Simulation summary

With TM, we obtain for tetragonal LuGaAl2O6 (P4/mmm) a volume of 9.7 Å³ per atom.

Calculations on C18H10Cl2O2S2 (P-1) (-2.4% uniaxial strain along [100]) with r2SCAN+D3(BJ) yield a volume of 10.8 Å³ per atom. Experiment gives unstrained C18H10Cl2O2S2 (P-1) a volume of 11.20 Å³/atom (130 K, diffraction).

Calculations on orthorhombic C4H6I2N2Zn (Cmcm) (pressurized to 8 GPa) with HSE06+D3(BJ) yield a volume of 12.1 Å³ per atom. Experimentally, C4H6I2N2Zn (Cmcm) at ambient pressure has a volume of 17.37 Å³/atom (220 K, diffraction).

Calculations on Al5PAs3Sb (C222) (C2 order with 40% unlike pairs) with MACE-MPA-0 (machine-learned potential) yield a volume of 23.8 Å³ per atom.

With PET-OMat-S (machine-learned potential), we obtain for NaLaNiCuAs2 (P-6m2) a volume of 20.6 Å³ per atom.

Calculations on monoclinic Ta2CrFeRu2 (C2/m) (uniaxial [100] strain of +3%) with r2SCAN (remark: doubtful) yield a volume of 14.7 Å³ per atom.

Calculations on rhombohedral UCdO4 (R-3m) with PBEsol+D3(BJ) yield a volume of 12.2 Å³ per atom. When UCdO4 (Cmmm) is measured, the volume is 14.09 Å³/atom (diffraction).

Calculations on SrSbO3 (C2/m) with PBEsol yield a volume of 14.3 Å³ per atom.